Simulation summary

LDA run on SrCa2O3 in Immm finished: volume = 15.0 A^3/atom
HSE06 run on BeZnSi2P4 in I-4, no. 82 finished: volume = 17.8 A^3/atom
SevenNet-0 (machine-learned potential) run on TiMoRh3Co3 in P-4m2 finished: volume = 13.2 A^3/atom
PBEsol run on PbZn4S4Te in R3m, no. 160 finished: volume = 23.3 A^3/atom
r2SCAN run on intermetallic Sr2AgAl in Amm2, no. 38 finished: volume = 33.0 A^3/atom
HSE06 run on ordered Sn0.25Si0.75 in Imm2, no. 44 finished: volume = 23.3 A^3/atom
PBEsol run on intermetallic Ru2CuAl3 in Cmmm, no. 65 finished: volume = 13.0 A^3/atom
HSE06 run on Lu2S3 in R-3 finished: volume = 24.9 A^3/atom
PET-OMat-S (machine-learned potential) run on titanium rhodium copper silicide (TiRhCuSi2) in I-4m2, no. 119 finished: volume = 14.2 A^3/atom
r2SCAN run on SrCu2SiSe4 in I-42m, no. 121 finished: volume = 22.9 A^3/atom
rVV10 run on TiAs2O6F2 in P-3m1, no. 164 finished: volume = 14.2 A^3/atom
r2SCAN run on BaZnO2 (barium zincate) in Cmcm, no. 63, biaxially strained by +2% in the (010) plane finished: volume = 15.9 A^3/atom [expt.: unstrained BaZnO2 (P3121): volume = 16.84 Å³/atom (diffraction)]